{"formula": "cadmium gallium oxide (CdGa2O4)", "sg": "P-42m, no. 111", "case": "+1.2% biaxial strain parallel to (001)", "experiment": "unstrained CdGa2O4 (Fd-3m): band gap 3.5 eV (powder, diffuse reflectance)", "xc": "mBEEF", "computed smallest direct gap [eV]": 2.007}
{"formula": "Cu2 Ge1 Mg1 Se3 Te1", "sg": "Cm, no. 8", "xc": "SevenNet-l3i5 (machine-learned potential)", "remark": "without LO-TO splitting", "highest zone-center phonon frequency [cm-1]": 271}
{"formula": "Hf-Rh-Zn-Ga compound HfRh4Zn2Ga", "sg": "P4/mmm, no. 123", "xc": "HSE", "remark": "without LO-TO splitting", "highest zone-center phonon frequency [cm-1]": 242}
{"formula": "InGa2P2As", "sg": "I-4m2", "xc": "GGA-PBEsol", "volume [Å³/atom]": 23}
{"formula": "Ca1 Co2 Ge1 Si1", "sg": "I4mm, no. 107", "xc": "vdW-DF-cx", "density of states within about 0.2 eV of the Fermi level [states/eV per atom]": 0.435}
{"formula": "Heusler YCu2In", "sg": "Fm-3m", "experiment": "volume 17.98 Å³/atom (diffraction)", "xc": "rSCAN", "volume [Å³/atom]": 18}
{"formula": "In-Pt compound In3Pt2", "sg": "C2/m, no. 12", "xc": "GGA-PBEsol", "lattice constant b [Å]": 4.551, "lattice constant c [Å]": 5.530, "density [g/cm³]": 12.31, "mean distance to the nearest neighbour [Å]": 2.721, "mean distance from In to its 4 nearest neighbours [Å]": 2.788}
{"formula": "Ti-W-In compound Ti2WIn", "sg": "P4/mmm, no. 123", "xc": "HSE", "remark": "without LO-TO splitting", "highest zone-center phonon frequency [cm-1]": 305}
{"formula": "C1 Ca2 I2 N2", "sg": "C2/m, no. 12", "xc": "r²SCAN", "mean electron effective mass [m_e]": 0.82}
{"formula": "Cs-Rb-Cd-Bi compound CsRbCd2Bi2", "sg": "P4mm, no. 99", "case": "using the CsRbMg2Bi2 cell parameters", "xc": "r²SCAN-L", "density of states within about 0.2 eV of the Fermi level [states/eV per atom]": 0.088}
{"formula": "In3GaP2Sb2", "sg": "R3m", "case": "+1.2% biaxial strain in the (0001) plane", "xc": "HSE", "volume [Å³/atom]": 29}
{"formula": "O6 P2 Sr1", "sg": "C2/m, no. 12", "xc": "r²SCAN", "mean electron effective mass [m_e]": 0.48}
{"formula": "NaAgCaSnS4", "sg": "I-4", "xc": "BLYP", "remark": "doubtful", "hole mass (harmonic mean over directions) [m_e]": 1.181}
{"formula": "Mg2ZnBi2", "sg": "P3m1", "xc": "PET-MAD-S 1.6 (machine-learned potential)", "lowest optical phonon at the zone centre (negative if imaginary) [cm⁻¹]": 45.85}
{"formula": "L12 Pd3Sn", "sg": "Pm-3m, no. 221", "case": "+2.4% biaxial strain parallel to (001)", "xc": "AM05", "energy relative to the unstrained cell [meV/atom]": 10.30, "mean in-plane stress, positive in tension [GPa]": 4.530}
{"formula": "Mn-Ir-Co-Pb compound MnIrCoPb", "sg": "F-43m, no. 216", "case": "at p = 12 GPa", "xc": "v2-sregTM", "net magnetic moment [μB/atom]": 1.3}
{"formula": "lithium niobium oxide (Li3NbO4)", "sg": "I4/mmm, no. 139", "case": "+1.5% biaxial strain parallel to (110)", "xc": "HSE", "computed band gap [eV]": 2.7}
{"formula": "La2 P1 Te1", "sg": "P4/mmm, no. 123", "xc": "GGA-PBEsol", "formation energy [eV/atom]": -1.5}
{"formula": "Al5 As4 Bi4 Ga3", "sg": "R3m, no. 160", "xc": "GGA-PBEsol", "formation energy [eV/atom]": -0.1}
{"formula": "Y2Rh", "sg": "R-3m", "case": "on the lattice of La2Rh", "xc": "AM05+SOC", "density of states within about 0.2 eV of the Fermi level [states/eV per atom]": 0.870, "mean Fermi velocity [10⁵ m/s]": 3.364}
{"formula": "BaMg2H6", "sg": "P4/mmm", "xc": "vdW-DF-C09", "formation energy [eV/atom]": -0.4}
{"formula": "Hf-Ni compound Hf5Ni3", "sg": "P4/mmm, no. 123", "xc": "RPA@r²SCAN", "remark": "doubtful: it includes the strain energy of another functional's geometry", "formation energy [eV/atom]": -0.3}
{"formula": "normal spinel MgIn2O4", "xc": "sX-LDA", "computed band gap [eV]": 3.3}
{"formula": "YIn3GaN5", "sg": "R3m", "xc": "GW (G₀W₀@HSE06)", "computed smallest direct gap [eV]": 1.132}
{"formula": "Ti3Pd", "sg": "Pm-3n", "xc": "PET-OMAD-S (machine-learned potential)", "shear modulus (Hill average) [GPa]": 55.00, "Young's modulus (Hill average) [GPa]": 144.9, "elastic constant C11 [GPa]": 207.4, "elastic constant C12 [GPa]": 95.04, "elastic constant C44 [GPa]": 54.21, "Poisson's ratio (Hill average)": 0.318}
{"formula": "GaInSb2Te6", "sg": "Imm2", "xc": "GGA-PBEsol", "bulk modulus [GPa]": 51}
{"formula": "sodium aluminum bismuth oxide (NaAl2BiO6)", "sg": "R3, no. 146", "case": "using the NaTi2BiO6 cell parameters", "xc": "HSE", "computed band gap [eV]": 1.9}
{"formula": "Ti-Cu compound TiCu5", "sg": "Cmmm, no. 65", "xc": "GGA-PBEsol", "lowest optical phonon at the zone centre (negative if imaginary) [cm⁻¹]": 144.3}
{"formula": "C1 Hf1 Se1 Zr1", "sg": "R3m, no. 160", "case": "using the HfZrCS cell parameters", "xc": "r²SCAN", "remark": "doubtful", "phonon-limited resistivity at 300 K [μΩ cm]": 29}
{"formula": "ilmenite-type LiNbO3", "sg": "R-3", "case": "+1% biaxial strain in the (0001) plane, other dimensions held", "experiment": "unstrained LiNbO3 (R3c): optical gap 3.81 eV (optical absorption)", "xc": "M11-L", "computed band gap [eV]": 4.3}
{"formula": "chromium nitride (CrN)", "sg": "P-6m2, no. 187", "experiment": "CrN (Pnma): bulk modulus 262 GPa (powder, 295 K, synchrotron XRD in a diamond-anvil cell)", "xc": "GGA-PBEsol", "bulk modulus [GPa]": 392}
{"formula": "Br2 Ca1 Cl4 Pb2", "sg": "Cm, no. 8", "xc": "vdW-DF-C09", "mean electron effective mass [m_e]": 0.59}